First-principles data

When the (0001) surface plane of dhcp Co (film thickness 18.2 Å) is calculated with LDA, the theoretical energy gap is 0.00 eV. As measured, bulk Co (phase not stated) has a band gap of 0 eV (a metal, no gap).
When the (110) surface plane of rutile SnO₂ (P4₂/mnm, no. 136) (film thickness 6.8 Å) is calculated with PBEsol, the theoretical energy gap is 1.21 eV. As measured, bulk SnO2 (P42/mnm) has a band gap of 3.6 eV (bulk).
We ran HSE06@PBE on ordered Ga₀.₈Al₀.₂Sb (Imm2, no. 44) and found that its theoretical energy gap is 0.86 eV. Experiment gives Ga0.8Al0.2Sb (alloy, F-43m) a band gap of 0.94 eV (300 K, cast ingot, p-type 8.6e17 to 2.8e18 cm-3, optical).
When beta-Si₃N₄ is calculated with PBE+D3, the theoretical energy gap is 4.24 eV. In experiments on Si3N4 (amorphous), the band gap is 5.0 eV (stoichiometric).
When NaCl-type AlAs is calculated with LDA, the theoretical energy gap is 0.00 eV. Experiment gives AlAs (zinc blende, F-43m) a band gap of 2.2 eV (300 K).
We ran HSE06@PBE on GaAlN2 (Cm) and found that its theoretical energy gap is 4.27 eV.
We ran HSE06 on rock-salt CsCl (Fm-3m, no. 225) and found that its theoretical energy gap is 6.19 eV. As measured, CsCl (CsCl type, Pm-3m) has a band gap of 8.3 eV (mostly low-temperature values).
When Sn₄Ge₂HfSiO₁₆ (Fmmm, no. 69) is calculated with HSE06@PBE, the theoretical energy gap is 3.23 eV.
When the (11-20) surface plane of SrCdSnH₂ (P3m1, no. 156) (film thickness 11.9 Å) is calculated with HSE06, the theoretical energy gap is 0.69 eV.
When the (100) surface plane of LiCuO₂ (C2/m, no. 12) (film thickness 5.0 Å) is calculated with HSEsol (remark: doubtful: the step to a band edge, which was taken from another method's bands, may not hold here), the theoretical energy gap is 2.47 eV.
When a (100) slab of ordered W₀.₅Mo₀.₅Si₂ (thickness ≈ 8 Å, indexed as {001} in the underlying tetragonal cell) is calculated with LDA (VWN), the theoretical energy gap is 0.00 eV.
We ran PBE0+D3(BJ)-ATM on VZr₂NbO₈ (I-4, no. 82) and found that its theoretical energy gap is 3.35 eV.
We ran HSE06 on the (010) surface plane of CrF₂ (P2₁/c, no. 14) (film thickness 4.6 Å) and found that its theoretical energy gap is 2.67 eV.
When LaScO₃ (R-3c, no. 167) is calculated with PBE0, the theoretical energy gap is 6.59 eV. Measurements on LaScO3 (Pnma) find a band gap of 6.0 eV (onset of optical conductivity).
When a nanosheet of SnPtS₄ (P2/m, no. 10) (1 ML) is calculated with HSE06, the theoretical energy gap is 2.15 eV.
We ran HSEsol on HfSnO₄ (I4₁/a, no. 88) and found that its theoretical energy gap is 4.45 eV.
We ran r²SCAN+rVV10 on ScIn₂N₃ (Cc, no. 9) and found that its theoretical energy gap is 1.53 eV.
When HfSnS₂Se₂ (Pm, no. 6) is calculated with HSE03, the theoretical energy gap is 0.00 eV.
When Nb₂WVO₈ (P2/m, no. 10) is calculated with r2SCAN, the theoretical energy gap is 0.00 eV.
When the (100) surface plane of Ca₂MgPdZn (Imm2, no. 44) (film thickness 6.5 Å) is calculated with PBEsol, the theoretical energy gap is 0.00 eV.
When the (010) surface plane of SnGe₂N₄ (P2₁/m, no. 11) (film thickness 4.8 Å) is calculated with PBE0@PBE, the theoretical energy gap is 1.38 eV.
When the (110) surface plane of orthorhombic tridymite (SiO₂) (C222₁, no. 20) (film thickness 8.8 Å) is calculated with PBE+D3(BJ), the theoretical energy gap is 2.79 eV. When bulk SiO2 (amorphous) is measured, the band gap is 8.9 eV (approximate).
When the (11-20) surface plane of ordered In₀.₅Ga₀.₅N (P3m1, no. 156) (film thickness 5.0 Å) is calculated with r²SCAN+D4, the theoretical energy gap is 0.92 eV. In experiments on In0.5Ga0.5N (alloy, wurtzite, P63mc), the band gap is 1.75 eV (film, 295 K, optical absorption).
We ran r2SCAN on the (11-20) surface plane of ordered Cd₀.₈Hg₀.₂S (R3m, no. 160) (film thickness 6.2 Å) and found that its theoretical energy gap is 1.88 eV.
We ran HSE06 on thortveitite-type Sc₂Si₂O₇ and found that its theoretical energy gap is 6.46 eV.
We ran GLLB-SC on the (010) surface of Ge5Si (Imm2) (6.0 Å film, hydrogen-capped) and found that its theoretical energy gap is 2.06 eV.
We ran PBE on ZnIn₂TeSe₃ (Cm, no. 8) and found that its theoretical energy gap is 0.70 eV.
When the (100) surface plane of o-HfO₂ (Pca2₁, no. 29) (film thickness 7.9 Å) is calculated with HSE06@PBE, the theoretical energy gap is 5.86 eV. As measured, bulk HfO2 (amorphous) has a band gap of 5.7 eV (electron energy loss spectroscopy).
We ran HSE06 on ordered Hf₀.₅Ti₀.₅O₂ (P4/nbm, no. 125) and found that its theoretical energy gap is 4.66 eV. When Hf0.5Ti0.5O2 (orthorhombic, Pbcn) is measured, the optical gap is 3.42 eV (film, as deposited, indirect allowed transition, XPS Hf:Ti 0.48:0.52, optical absorption).
We ran PBEsol on the (100) surface of Ru2PSb (Pmn21) (6.3 Å film) and found that its theoretical energy gap is 0.00 eV.
When a nanosheet of hexagonal GaS (1 ML) is calculated with r²SCAN+D3(BJ), the theoretical energy gap is 2.87 eV. Experiment gives GaS (2H hexagonal, P63/mmc) a band gap of 2.7 eV (few layers, 5 layers, spectroscopic imaging ellipsometry).
We ran B3LYP on vacancy-ordered double perovskite Cs₂SnI₆ and found that its theoretical energy gap is 1.35 eV.